First-principles data

Task: estimate the r²SCAN+D4 result for BiCl₂ [Ccce, no. 68].
Answer: cell volume per atom 29.1 Å3/atom

Task: estimate the r²SCAN+rVV10 result for Ba₂BiBrCl₆ [Immm, no. 71].
Answer: min. optical phonon freq. -22 1/cm and highest phonon frequency 248 1/cm

Q: What does r2SCAN give for Li₂NH [P2₁/m, no. 11]?
A: The magnetic moment is 0.00 μB/atom.

Q: What does r²SCAN+rVV10 give for NaYHgS₃ [P2₁/m, no. 11]?
A: The cell volume per atom is 23.1 Å3/atom.

Task: estimate the r2SCAN result for Ba2LuBiO6 [R-3].
Answer: cell volume per atom 15.5 Å3/atom

Q: What does r2SCAN give for Ba₃ZrTi₂O₉ [Cm, no. 8]?
A: The ΔEf is -3.47 eV/atom.

Task: estimate the rev-vdW-DF2 result for SrCuO₂ [Cmcm, no. 63].
Answer: cell volume per atom 14.3 Å3/atom

Q: What does r²SCAN+rVV10 give for ScRuSi [P-62m, no. 189]?
A: The current spin polarisation (positive for majority spin) is 0.0 %, the rms electron velocity at the Fermi level is 4.11 10⁵ m/s, the lowest plasma frequency ωp along any direction is 1.02 eV, the electron mean free path–resistivity product λρ_0 is 36.5 10⁻¹⁶ Ω m², the resistivity–mean free path product along the most favorable axis is 14.1 10⁻¹⁶ Ω m² and the ρ0λ along the worst transport axis is 173.3 10⁻¹⁶ Ω m².

Q: What does HSE06 give for Al₆B₁₉O₃₀N₅ [R3m, no. 160]?
A: The theoretical lowest direct bandgap is 9.00 eV.

Q: What does r²SCAN, on the structure from r²SCAN+rVV10, of the electrons alone, at long wavelengths give for CdAs₂ [I4₁22, no. 98]?
A: The r2SCAN refractive index is 3.530 and the birefringence Δn (r2SCAN) is 0.322.
When CdAs2 (I4122) is measured, the size of the birefringence is 0.36 (at 1300 nm, optically positive, infrared dispersion of the refractive indices).

Task: estimate the rev-vdW-DF2 result for ZnNH [P4/nmm, no. 129].
Answer: energy relative to competing phases 66 meV/atom

Q: What does r²SCAN+rVV10 give for WO₂Cl₂ [Pmc2₁, no. 26]?
A: The volumetric mass density is 4.05 g/cm³ and the crystal binding energy relative to isolated atoms is 5.14 eV/atom.
As measured, WO2Cl2 (phase not stated) has a density of 4.67 g/cm³.

Task: estimate the r²SCAN+rVV10, from the optical spectrum result for Lu₂Cd₃Sn₃ [R-3m, no. 166].
Answer: Drude plasma frequency 5.41 eV

Task: estimate the r²SCAN+rVV10 result for Cd₂SbI [P-4m2, no. 115].
Answer: ΔEf -0.27 eV/atom

Task: estimate the PBEsol result for Ti₂FeRu [Fm-3m, no. 225].
Answer: magnetic moment 0.00 μB/atom

Q: What does r²SCAN+rVV10 give for KNbO₂F₂ [Cmc2₁, no. 36]?
A: The magnetic moment is 0.00 μB/atom.

Task: estimate the r2SCAN result for NaSnN [P6₃mc, no. 186].
Answer: clamped-ion permittivity ε∞ computed with the r2SCAN functional 7.51

Q: What does r²SCAN, averaged at 300 K give for α-TeO₂ [P4₁2₁2, no. 92]?
A: The ⟨mh*⟩ is 2.38 mₑ.

Task: estimate the r2SCAN result for LiCdPS4 [I-4].
Answer: cell volume per atom 23.6 Å3/atom

Q: What does r²SCAN, of the electrons alone, at long wavelengths give for Sr₂H₂IBr [P4mm, no. 99]?
A: The birefringence δ is 0.002 and the refr. index is 1.966.

Task: estimate the r2SCAN result for In₅Sn₃ [Cmcm, no. 63].
Answer: rms electron velocity at the Fermi level 7.30 10⁵ m/s and intermediate plasma frequency ωp normalized to the smallest ωp 2.8

Q: What does r²SCAN+rVV10 give for SrBrCl₃ [P2₁/m, no. 11] (NM calculation)?
A: The theoretical energy band gap is 2.12 eV.

Q: What does r²SCAN+rVV10 give for ScI₃ [P6₃/mmc, no. 194]?
A: The inter-chain binding energy per unit length is 94 meV/Å.

Task: estimate the r²SCAN, of the electrons alone, at long wavelengths result for Pb2SnIF5 [Cm].
Answer: birefringence δ 0.175 and refr. index 2.108

Task: estimate the r2SCAN result for Li₇Si₂ [R-3m, no. 166].
Answer: magnetic moment 0.00 μB/atom

Task: estimate the r2SCAN result for Sn₃SbP₄ [Pm-3m, no. 221].
Answer: magnetic moment 0.00 μB/atom

Q: What does r2SCAN give for spinel MgRh2O4 [Fd-3m] (temperature: 300, grain: 20)?
A: The κL along the highest-κ direction at room temperature (r2SCAN, BTE) is 55.93 W/mK, the Tr(κL)/3 of the isotopically pure material at room temperature (BTE, r2SCAN functional) is 56.22 W/mK, the four-phonon contribution to the total scattering rate of heat-carrying phonons at room temperature (BTE, r2SCAN) is 3 % and the phonon mean free path at which the normalized cumulative κL reaches 0.5 (BTE with r2SCAN, T = 300 K) is 205.7 nm.

Task: estimate the r²SCAN+rVV10 result for TaNbTe₂I₂ [Cm, no. 8].
Answer: magnetic moment 0.00 μB/atom

Q: What does r2SCAN give for Hf₂Nb₃H₃ [P4/nmm, no. 129]?
A: The ΔEf is -0.30 eV/atom.

Task: estimate the r²SCAN+rVV10 result for KTl₄Se₂I [I4/mcm, no. 140].
Answer: cell volume per atom 31.7 Å3/atom

Task: estimate the r2SCAN result for Y₃Pd₂Pt₄In₃ [P-3m1, no. 164].
Answer: theoretical energy band gap 0.00 eV

Task: estimate the G0W0@HSE06 with spin-orbit coupling result for BaCdO₂ [Cmcm, no. 63] (start: HSE06).
Answer: theoretical energy band gap 3.11 eV